DFT results

Q: What does r2SCAN+rVV10 with HSE06 band edges give for a selenium antisite on the zinc site in ZnCdSe₂ (Cm) (site 2a at 0.75 0 0.24) (remark: further charges may be stable)?
A: The unpaired-electron count n_unp at a net charge of +2 is 0.00, the unpaired-electron count n_unp at a net charge of +1 is 1, the unpaired-electron count n_unp at a net charge of 0 is 0.00 and the unpaired-electron count n_unp at a net charge of -2 is 0.00.

Task: estimate the r2SCAN+rVV10 with HSE06 band edges result for nitrogen incorporated on the tellurium sublattice in Ba₂GeTe₂Se₂ (P2₁/m) (site 2e at 0.61 0.25 0.91, in the growth that favours it most).
Answer: charge-state +1 formation energy (EF at the VB maximum) 2.81 eV and charge-state -1 formation energy (EF at the VB maximum) 4.28 eV

Task: estimate the r2SCAN+rVV10 result for Au₂CuF₈ (P1̄).
Answer: E_exfol 25.6 meV/Å², energy of exfoliation 66 meV/atom and ionisation energy of the monolayer 7.66 eV

Task: estimate the r2SCAN with HSE06 band edges result for an oxygen vacancy defect in ZrCuSiAs-type ZnLaAsO (remark: further charges may be stable).
Answer: (1+/2+) level relative to the valence band maximum 0.53 eV and (1+/2+) level's depth below the conduction band minimum 0.78 eV

As measured, Pt3Ti (P-3m1) has a volume of 14.61 Å³/atom (diffraction).
Task: estimate the DFT (r2SCAN) result for D024 Pt₃Ti (P6₃/mmc).
Answer: V/N 15 Å3/atom

Q: What does PBE0 give for the yttrium–niobium complex (Y_Zr–Nb_Zr) in monoclinic zirconia?
A: The complex binding energy (Nb_Zr¹⁺ + Y_Zr⁰ → (Nb_Zr–Y_Zr)¹⁺, energy released on pairing) is 0.14 eV, the complex binding energy (Nb_Zr¹⁺ + Y_Zr¹⁻ → (Nb_Zr–Y_Zr)⁰, energy released on pairing) is 0.29 eV, the complex binding energy (Nb_Zr⁰ + Y_Zr¹⁻ → (Nb_Zr–Y_Zr)¹⁻, energy released on pairing) is 0.07 eV and the complex binding energy (Nb_Zr¹⁻ + Y_Zr¹⁻ → (Nb_Zr–Y_Zr)²⁻, energy released on pairing) is -0.13 eV.

Task: estimate the DFT (r2SCAN) result for the (001) surface of indium monoselenide (I4/mmm) (top layer In, then Se).
Answer: mean tensile surface stress (τ11 + τ22)/2 1.5 N/m

Q: What does r2SCAN+rVV10 give for the (001) surface of BaSbSe₂F (P1̄) (top layer Se, then Sb₂Se)?
A: The energy per unit area to cleave the crystal is 21.2 meV/Å² and the mean tensile surface stress (τ11 + τ22)/2 is 0.2 N/m.